DFT results

[SevenNet-0 (machine-learned potential)] tetragonal CoP2RhY (No. 119), on the lattice of CaRhCoP2 (remark: without LO-TO splitting): ω_max(Γ) = 352 cm⁻¹
[HSE06+D3(BJ)] trigonal Ge2S4Se6Sn3 (No. 156): average volume per atom = 22.2 Å³/atom
[PBEsol] monoclinic Fe3Pt6ScZr2 (No. 12): N(E) within ~0.4 eV of EF = 0.621 states/eV per atom, DOS spin polarization near EF = -78.03 %, shear modulus (VRH average) = 108.7 GPa, aggregate Young's modulus Y (VRH) = 278.7 GPa, maximum phonon frequency at Γ (simulation cell) = 267.1 cm⁻¹, largest on-site spin moment = 2.397 Bohr magnetons
[r2SCAN+rVV10] rhombohedral Ba2LaO6Ru (No. 148), +1.5% biaxial strain in the (0001) plane, other dimensions held (remark: not the ground state): largest on-site spin moment = 2.096 Bohr magnetons [measured: unstrained Ba2LaO6Ru (P-1): ordered moment 1.96 μB (powder, for Ru, neutron diffraction)]
[N12] rhombohedral Br6CaMgTl2 (No. 148) (remark: doubtful: it includes the strain energy of another functional's geometry): ΔHf = -1.31 eV atom⁻¹
[HSE06] BaSrInGaAl2 (Imm2): ΔHf = -0.40 eV atom⁻¹
[r²SCAN] cubic Mg3Si2Sr (No. 224): ΔHf = -0.07 eV atom⁻¹
[HSE06] tetragonal SnTeTl2 (No. 122): calculated band gap = 0.00 eV
[PBEsol on HSE06 bands + SOC] LiAuH2 (R-3m), -3% uniaxial strain along [0001] (remark: doubtful): μp at room temperature (isotropic average) = 536.4 cm²/(V s), hole mobility along the stress direction at room temperature = 115.1 cm²/(V s), mean hole mobility transverse to the applied stress at room temperature = 747.0 cm²/(V s)
[PBEsol] hcp gold: N(E) within ~0.4 eV of EF = 0.323 states/eV per atom
[SevenNet-l3i5 (machine-learned potential)] tetragonal CuNi2Ti (No. 119): stiffness matrix element C44 = 80.92 GPa, isotropic Poisson ratio (VRH) = 0.355, polycrystalline longitudinal elastic wave velocity vl = 5.604 km/s, transverse acoustic velocity vT in polycrystalline form = 2.656 km/s, Debye temperature from elastic constants = 387.8 K
[r2SCAN+SOC] monoclinic Ge4Si3Sn5 (No. 8): N(E) within ~0.4 eV of EF = 0.124 states/eV per atom
[LDA] trigonal Al2GaN3 (No. 164), at 4 GPa: calculated minimum direct band gap = 3.980 eV [measured: Al2GaN3 (alloy, P63mc): band gap 4.87 eV (film, optical transmittance and reflectance)]
[LDA] Tl4As3Bi (P-43m): average volume per atom = 31.3 Å³/atom
[HSE06] monoclinic Cd5S4Se2Zn (No. 8): avg. distance from S to its 4 NNs = 2.520 Å
[LDA] orthorhombic Ca3O4Zn (No. 65): calculated band gap = 3.21 eV